First-principles data

- Heusler Co$_2$GaMn [Fm$\bar{3}$m, cubic]: PBEsol D(E) averaged from about 0.4 eV below to about 0.4 eV above E$_F$ 0.703 states/eV per atom, electron spin polarization in an energy window around E$_F$ 59.55 %, largest atomic spin magnetic moment 2.575 Bohr magnetons; vs observed: ordered moment = 3 μB (L21, for Mn)
- calcium manganese rhodium phosphide (CaMnRhP₂) [I4̄m2], neutral interstitial oxygen, 25-atom cell, chemical potentials of the pure elements: r2SCAN E$_{form}$ -1.58 eV
- AsAu$_4$CsPRb [F222, orthorhombic]: r2SCAN+rVV10 median optical excitation energy 2.479 eV, alloy formation enthalpy from the I$\bar{4}$m2 parent compounds RbCsAu$_4$P$_2$ and RbCsAu$_4$As$_2$ 0.405 meV/atom
- KN$_3$ [R$\bar{3}$m, rhombohedral], (11$\bar{2}$0) slab, 4.1 Å thin film: HSE06 electron affinity (EA) 0.95 eV
- Ba2Pt6GeAs [R-3m]: HISS calculated VBM–CBM gap 0.00 eV
- Mn$_2$RhSe$_8$V [P$\bar{1}$, triclinic]: rev-vdW-DF2 total magnetic moment per atom 0.53 Bohr magnetons per atom
- Al$_8$Fe$_4$Hf [I4/mmm, tetragonal], Mn incorporated on the Fe sublattice, Mn doping level: 25%: r2SCAN D(E) averaged from about 0.4 eV below to about 0.4 eV above E$_F$ 0.460 states/eV per atom, electron spin polarization in an energy window around E$_F$ -29.18 %, total magnetization of the cell 6.76 Bohr magnetons, largest atomic spin magnetic moment 2.482 Bohr magnetons
- AuInMg [F$\bar{4}$3m, cubic], Sn incorporated on the In sublattice, 1/16 substitution: r2SCAN (remark: doubtful) substitution energy E$_{sub}$ -0.10 eV
- Br$_2$OY$_2$ [C2/m, monoclinic], two-dimensional structure, 2L: HISS+SOC calculated E$_g$ (direct) 0.615 eV
- Cu3Au-type Cu$_3$Pd, Ge incorporated on the Pd sublattice, 1/8 substitution: PBEsol D(E) averaged from about 0.4 eV below to about 0.4 eV above E$_F$ 0.322 states/eV per atom
- Ir3Rh2 [I4/mmm]: HSE06 D(E) averaged from about 0.4 eV below to about 0.4 eV above E$_F$ 0.844 states/eV per atom
- Ni2AuZn [P4/mmm], Hg substituting for Zn, 1 in 8: GAM D(E) averaged from about 0.4 eV below to about 0.4 eV above E$_F$ 1.042 states/eV per atom, electron spin polarization in an energy window around E$_F$ -32.06 %, total magnetization of the cell 3.19 Bohr magnetons, largest atomic spin magnetic moment 0.240 Bohr magnetons
- Ba5Ta4O15 [P-3m1], Hf substituting for Ba (site 1 of 3), 1 in 5: HSE06 substitution energy E$_{sub}$ 4.04 eV
- Sr2Ir4SnSb3 [P-4m2], neutral Sb vacancy (4-fold site), 30-atom cell, from the pure elements: MACE-MPA-0 (machine-learned potential) E$_{form}$ 2.38 eV
- F$_6$FeMnSn [C2, monoclinic]: PBEsol (remark: doubtful: the cell and its end members may not have kept one structure) alloy formation enthalpy from the P$\bar{3}$1m parent compounds Mn$_2$SnF$_6$ and Fe$_2$SnF$_6$ 30.45 meV/atom
- hexagonal CdTe, (10$\bar{1}$0) slab, 11.9 Å thin film: PBE0@PBE calculated E$_g$ (direct) 2.592 eV; vs observed: CdTe (P63mc): band gap = 1.47 eV (film, UV-Vis absorption)
- CdO$_2$Zn [Cmc2$_1$, orthorhombic], (0 1 0) slab, 6.3 Å thin film: r2SCAN+SOC calculated VBM–CBM gap 0.65 eV
- Nb2W2O11 [R-3m]: r2SCAN+rVV10 (remark: doubtful) hole effective mass (harmonic mean over directions) 2.427 m0
- Rh$_8$V [I4/mmm, tetragonal]: r2SCAN+SOC V/N 13.6 Å³/atom
- Ag$_3$Au$_2$Ni$_4$ [C2/m, monoclinic]: HSE06 D(E) averaged from about 0.4 eV below to about 0.4 eV above E$_F$ 0.245 states/eV per atom, electron spin polarization in an energy window around E$_F$ -8.01 %, largest atomic spin magnetic moment 1.009 Bohr magnetons
- CoNi$_2$Pt$_3$ [C2/m, monoclinic]: EAM (force field) lowest ω$_{opt}$(Γ) (< 0 if imaginary) 48.23 1/cm
- AuCuSn [I4/mmm, tetragonal], (1 0 0) slab, 8.2 Å thin film: r2SCAN (remark: doubtful) D(E) averaged from about 0.2 eV below to about 0.2 eV above E$_F$ 0.362 states/eV per atom
- Sc2RuPd [P4/mmm]: r2SCAN D(E) averaged from about 0.4 eV below to about 0.4 eV above E$_F$ 0.337 states/eV per atom
- MoVS3Se, I substituting for S (site 2 of 3) in a sheet, 5.56% I: HSE06 (remark: doubtful) E$_{vac}$ − E$_F$ 5.96 eV
- As$_2$Ga$_5$PSb$_2$ [I$\bar{4}$m2, tetragonal], (1 0 0) slab, 6.2 Å thin film: HSE06 IP 5.05 eV
- CdF$_4$Rb$_2$ [I4/mmm, tetragonal], (0 0 1) slab, 20.7 Å thin film: HSE06 surface energy σ 0.19 J/m2
- RuCoNi2 [R-3m], (10-10) surface, 6.6 Å film: HSE06 (remark: doubtful: it includes the strain energy of another functional's geometry) surface energy σ 1.66 J/m2
- Ir$_2$Si$_2$Sr [I4/mmm, tetragonal], neutral native Ir interstitial, relative to the pure elements, supercell of 25 atoms: PET-OMat-S (machine-learned potential) E$_{form}$ 2.45 eV
- AuFeSc$_2$ [P4/mmm, tetragonal]: HSE06 D(E) averaged from about 0.4 eV below to about 0.4 eV above E$_F$ 0.370 states/eV per atom
- Pd$_2$Pt$_3$, slab cut parallel to the (110) plane, around 8 Å thick, {100} surface in the parent cubic setting: PBEsol D(E) averaged from about 0.2 eV below to about 0.2 eV above E$_F$ 1.747 states/eV per atom
- CdHg6SeTe6 [Imm2], neutral Se-on-Hg antisite (site 3 of 3), 28-atom cell: HSE06 calculated maximum gap around the Fermi energy 0.523 eV, calculated energy gap between occupied and unoccupied states 0.523 eV
- AgCNS [Pnnm, orthorhombic]: GW (G0W0@r2SCAN) calculated maximum gap around the Fermi energy 3.701 eV, calculated energy gap between occupied and unoccupied states 3.701 eV; vs observed: AgCNS (C2/c): band gap = 3.4 eV (powder, nanostructure, diffuse reflectance)